Within SCAN, Na2NCl in P-6m2 is found to have an electronic DOS in a window of about ±0.2 eV centered on the Fermi energy of 0.281 states/eV per atom.
Al2 In1 N4 Sc1 in I4̄2m was studied in DFT (PBE), where its atomic volume equals 12.8 Å^3/atom.
Within DFT (PBEsol), Mn1 O3 Sn1 in R3̄ (in the CoMnO₃ lattice) is found to have a mean NN distance of 1.917 Å and a mean Sn-site bond distance (CN = 6) of 2.179 Å.
Within DFT (PBE), Cu1 H1 in P6₃mc (+1% biaxial strain parallel to (101̄0)) is found to have a strain energy E_s of 0.782 meV per atom and a mean biaxial stress (tension positive) of 1.633 GPa.
Within DFT-LDA, a two-dimensional crystal of Pd1 S6 Ta2 (under an in-plane biaxial strain of +3.2%) is found to have a vacuum work function of 5.81 eV.
Cr1 Na1 Se2 in R3̄m (+3% biaxial strain parallel to (0001)) was studied in mBJ, where its largest local spin magnetic moment μ_spin equals 2.879 Bohr magnetons. Experiment gives unstrained Cr1 Na1 Se2 (R-3m) an ordered moment of 2.36 μB (for Cr, powder neutron diffraction).
Within MACE-MPA-0 (machine-learned potential), Hf2 Ni1 Si4 Ti1 in Pm is found to have a formation energy of -0.60 eV per atom.
Within DFT (PBE), Nb1 Si8 W3 in C2/m is found to have an atomic volume of 13.9 Å^3/atom.
Al2PSb in P-4m2 was studied in B3LYP, where its calculated direct gap E_g,dir equals 1.897 eV.
Within DFT (PBEsol), Al7 Ga1 P8 in Pm (+1% strain applied along the [010] axis) is found to have a minimum optical phonon frequency ω_min at the Γ point (imaginary modes negative) of 90.27 cm^-1, an orientationally averaged electronic relative permittivity ε_r,∞ of 8.661 and a long-wavelength refractive index n_∞ averaged over polarisation directions of 2.943.
Within PET-OMat-S (machine-learned potential), Ge3 Pd6 Si3 Zr1 in P6̄m2 is found to have a formation energy of -0.38 eV per atom.
Within Tersoff (force field), Ge5 Si3 in P3m1 (-1.6% strain applied along the [112̄0] axis) is found to have a strain energy E_s of 2.480 meV per atom and a longitudinal stress in uniaxial tension (+) or compression (−) of -2.283 GPa.
Within MACE-MPA-0 (machine-learned potential), Cu1 O3 Sr2 in Immm is found to have an atomic volume of 14.9 Å^3/atom. When it is measured, the volume is 14.54 Å³/atom (diffraction).
Within LDA (VWN), S2 Zr1 in I4₁/amd (remark: doubtful: it includes the strain energy of another functional's geometry) is found to have an energy relative to the Fm3̄m phase of -119.4 meV per atom.
Within Tersoff (force field), SiC in Imm2 (-3% biaxial strain in the (001) plane) (remark: doubtful: it relaxed to a cell whose proportions differ from the given one's by over 8%) is found to have an atomic volume of 10.2 Å^3/atom. In experiments on unstrained SiC (R3m), the volume is 10.33 Å³/atom (diffraction).
Within DFT (r2SCAN), rock-salt MnS in Fm3̄m (in the CdS lattice) is found to have a net magnetic moment μ of 2.50 Bohr magnetons per atom.
Mo1 Rh3 in Pm3̄m (in the NbRh₃ lattice) was studied in DFT (PBEsol), where its compression modulus equals 265 GPa.
Within rVV10, Ga2 S2 Se1 in P3̄m1 (under 0.5 GPa) is found to have an electronic DOS in a window of about ±0.2 eV centered on the Fermi energy of 0.546 states/eV per atom.
Ba2 Cl2 K1 P1 in P6̄m2 was studied in PET-OMat-S (machine-learned potential), where its single-crystal elastic constant C44 equals 9.82 GPa.
Se1 Te1 Zn2 in P3m1 was studied in DFT (PBE), where its calculated E_gap equals 0.46 eV. As measured, ZnSe0.5Te0.5 (alloy, F-43m) has a band gap of 2.12 eV.
Within mBJ, rutile GeO₂ in P4₂/mnm is found to have a calculated E_gap of 3.53 eV. In experiments on it, the optical gap is 5.35 eV (rutile, direct-allowed transition).
Au1 Cl1 Te2 in Cmcm (+1% strain applied along the [100] axis) was studied in DFT (PBE), where its atomic volume equals 28.4 Å^3/atom. Experimentally, unstrained Au1 Cl1 Te2 (Cmcm) has a volume of 26.16 Å³/atom (diffraction).
Al7 Co4 Ir1 in Pmmm (-1% biaxial strain parallel to (001)) was studied in DFT (PBE), where its electronic DOS in a window of about ±0.4 eV centered on the Fermi energy equals 0.622 states/eV per atom, its strain energy E_s equals 3.650 meV per atom and its mean biaxial stress (tension positive) equals -3.884 GPa.
Within DFT (r2SCAN), Al1 Ga2 O6 Sc1 in R3 (remark: doubtful) is found to have a m_h* (harmonic average over directions) of 2.072 m_0.
Within SevenNet-l3i5 (machine-learned potential), In1 N4 Sc3 in C2/m is found to have a formation energy of -1.38 eV per atom.
Within PBE0@PBE, SrHfO3 in P4/mbm is found to have a calculated E_gap of 6.23 eV. As measured, SrHfO3 (cubic perovskite, Pm-3m) has a band gap of 6.1 eV.
Within DFT (PBE), As2 Nb3 P2 Ta1 in Cm (remark: without LO-TO splitting) is found to have a top zone-centre optical mode of 378 cm^-1.
YPt5 in P6/mmm was studied in PBE+SOC, where its calculated E_gap equals 0.00 eV.
L12 ScIn₃ was studied in CHGNet 0.3.0 (machine-learned potential), where its Voigt–Reuss–Hill shear modulus equals 2.98 GPa, its Hill-averaged Young's modulus equals 8.79 GPa, its single-crystal elastic constant C11 equals 54.95 GPa, its single-crystal elastic constant C12 equals 50.83 GPa, its single-crystal elastic constant C44 equals 3.83 GPa and its Hill-averaged Poisson ratio equals 0.472.
As3 Ga1 In2 in Imm2 was studied in PET-MAD-S 1.6 (machine-learned potential), where its Voigt–Reuss–Hill shear modulus equals 29.83 GPa, its Hill-averaged Young's modulus equals 76.22 GPa, its Hill-averaged Poisson ratio equals 0.278, its empirically predicted hardness H_V equals 4.504 GPa, its speed of sound (longitudinal, polycrystalline) equals 4.204 km s⁻¹ and its transverse elastic wave velocity in the polycrystal equals 2.333 km s⁻¹.
Within DFT (PBE), Ba2 Ca1 Hf3 O9 in P4/mmm is found to have an atomic volume of 14.5 Å^3/atom.
Cs2 F6 Si1 in Fm3̄m (in the Tl₂SiF₆ lattice) was studied in DFT (PBEsol), where its total (electronic + ionic) dielectric constant equals 4.4.